BEEF-vdW predicts that CsYMnCl6 in P-31m has a largest local magnetic moment (spin contribution) of 4.486 μB.

HSE06+D3(BJ) gives triclinic C8H7BrO2 in P-1, triclinic (under 8 GPa pressure) (remark: doubtful: the cell isn't fully relaxed) a computed minimum direct band gap of 2.918 eV and a hole effective mass (harmonic mean over directions) of 1.687 m0.

LDA predicts that monoclinic C10H2I2O2S2 in C2/c, monoclinic has a hole effective mass (harmonic mean over directions) of 1.814 m0.

When RbAuCl4 (C2/c) is measured, the volume is 29.33 Å³/atom (diffraction). PBEsol predicts that RbAuCl4 in P21/c has a V/N of 30.0 Å³/atom.

Measurements on PtFe (P4/mmm) find a net moment of 1.7 μB/atom. r2SCAN+SOC predicts that rhombohedral PtFe in R-3m, rhombohedral has a magnetic moment of 1.69 μ_B/atom.

PET-OMat-S (machine-learned potential) predicts that hexagonal CaIn2 in P6_3/mmc, hexagonal ((11-20) in-plane biaxial strain of +4.5%) has a strain energy of 21.54 meV per atom and a direction-averaged in-plane stress σ_ip (positive for tension) of 2.552 GPa.

vdW-DF-cx predicts that tetragonal RbSnTe2 in I4/mcm, tetragonal has a formation energy from the elements of -0.66 eV per atom.

LDA predicts that Mn3Al2B2 in Cmmm (spins ferromagnetic) has a magnetic moment of 0.16 μ_B/atom.

r2SCAN gives Ca2Cu2ZnO2S2 in I4/mmm an a-axis length of 3.919 angstrom, a cell length c of 17.08 angstrom, a ρ of 4.669 g/cm3, an average nearest-neighbor distance of 2.270 angstrom, a shortest O nearest-neighbour distance of 1.959 angstrom and a longest center-to-vertex distance in the O coordination polyhedron of 1.959 angstrom.

PBEsol predicts that monoclinic PtPdSi2 in P2_1/m, monoclinic has a computed E_gap of 0.00 eV.

EAM (force field) predicts that monoclinic Pd3CoPtNi5 in Pm, monoclinic ((001) in-plane biaxial strain of +1.5%) has a V/N of 12.7 Å³/atom.

rev-vdW-DF2 gives LaFCl2 in P63/mmc (+0.8% biaxial strain in the (0001) plane) a strain energy of 1.436 meV per atom and a direction-averaged in-plane stress σ_ip (positive for tension) of 1.194 GPa.

PBEsol predicts that rhombohedral Ni5AgSn2 in R3m, rhombohedral (under 2 GPa pressure) has a V/N of 13.3 Å³/atom.

HSE06 predicts that tetragonal SrMnGe in P4/nmm, tetragonal (remark: doubtful: it includes the strain energy of another functional's geometry) has a formation energy from the elements of -0.20 eV per atom.

PBEsol predicts that monoclinic MnAu6Li in C2/m, monoclinic has a magnetic moment of 0.55 μ_B/atom.

PBEsol gives cubic Na3CaYS4 in P-43m, cubic (using the Na3CaYSe4 cell parameters) a computed minimum direct band gap of 2.712 eV.

HSEsol+SOC gives trigonal NbWMoSe6 in P3m1, trigonal (using the NbWMoS6 cell parameters) a computed E_gap of 0.00 eV.

r2SCAN predicts that orthorhombic WMo3VC5 in Amm2, orthorhombic (under uniaxial strain of +2% in the [001] direction, other dimensions fixed) has a DOS within ~0.2 eV of E_F of 0.376 states/eV per atom, a strain energy of 7.219 meV per atom and an axial stress under uniaxial loading (tensile positive) of 11.47 GPa.

rev-vdW-DF2 gives hexagonal AsSe in P6_3/mmc, hexagonal (under 4.5 GPa pressure) (remark: doubtful) a DOS within ~0.2 eV of E_F of 0.576 states/eV per atom.

PBEsol predicts that orthorhombic RbAg3I6 in Cmmm, orthorhombic has a formation energy from the elements of -0.56 eV per atom.

PBEsol gives tetragonal AgHg2GaTe4 in I-42m, tetragonal ((001) in-plane biaxial strain of -2.25%) a strain energy of 4.700 meV per atom and a direction-averaged in-plane stress σ_ip (positive for tension) of -1.052 GPa.

PET-OMat-S (machine-learned potential) gives C11b HfPd2 a bulk elastic modulus of 153 GPa.

r2SCAN predicts that VAu in P21/m has a V/N of 15.5 Å³/atom.

r2SCAN predicts that La2Y4Li5Ag in I4/mmm has a V/N of 26.6 Å³/atom.

r2SCAN gives trigonal LuHBrI in P-3m1, trigonal a computed E_gap of 3.57 eV.

PBEsol predicts that orthorhombic BaAg2SiO3Se in Cmm2, orthorhombic ((100) in-plane biaxial strain of -2%) has a V/N of 17.1 Å³/atom.

Experimentally, unstrained InTe (Fm-3m) has a volume of 29.22 Å³/atom (diffraction). BEEF-vdW gives tetragonal InTe ((100) in-plane biaxial strain of -1.6%) a V/N of 34.6 Å³/atom.

r2SCAN gives tetragonal Mg3TiRh4 in P4/mmm, tetragonal a computed E_gap of 0.00 eV.

rVV10 predicts that orthorhombic C2H6Br5SeTa in Cmc2_1, orthorhombic (+1.6% (100) biaxial strain, out-of-plane dimension fixed) has a hole effective mass (harmonic mean over directions) of 2.455 m0, a strain energy of 0.840 meV per atom and a direction-averaged in-plane stress σ_ip (positive for tension) of 0.420 GPa.

r2SCAN gives tetragonal Ni7Ga in I4/mmm, tetragonal (remark: doubtful) a formation energy from the elements of -0.12 eV per atom.

r2SCAN predicts that tetragonal LaAg6Si2 in P4/mmm, tetragonal has a formation energy from the elements of -0.23 eV per atom.

r2SCAN predicts that orthorhombic Eu2BiSb2 in Immm, orthorhombic (under 0.5 GPa pressure) has a magnetic moment of 2.73 μ_B/atom.